Computed values

With HSE06, we obtain for stishovite (silica) (P4_2/mnm) a mean atomic volume of 7.7 A^3/atom. In experiments on it, the volume is 7.75 Å³/atom (diffraction). Calculations on InLu5Ru4 (P4/mmm) with r2SCAN-L yield a mean atomic volume of 19.9 A^3/atom. With r2SCAN+D3(BJ), we obtain for C6H14O5 (C2) (at 3 GPa) an a-axis lattice constant of 10.35 Å, a cell length b of 7.075 Å, a unit-cell edge length c of 4.789 Å, a density ρ of 1.647 g/cc, an average nearest-neighbour interatomic distance of 1.049 Å and a shortest H nearest-neighbour distance of 0.990 Å. Experimentally, C6H14O5 (C2) has a = 10.675, b = 7.35, c = 5.197 Å (on the paper's own axes). With MACE-MPA-0 (machine-learned potential), we obtain for Hf2N5TiVW (Imm2) a formation energy from the elements of -1.31 eV atom⁻¹.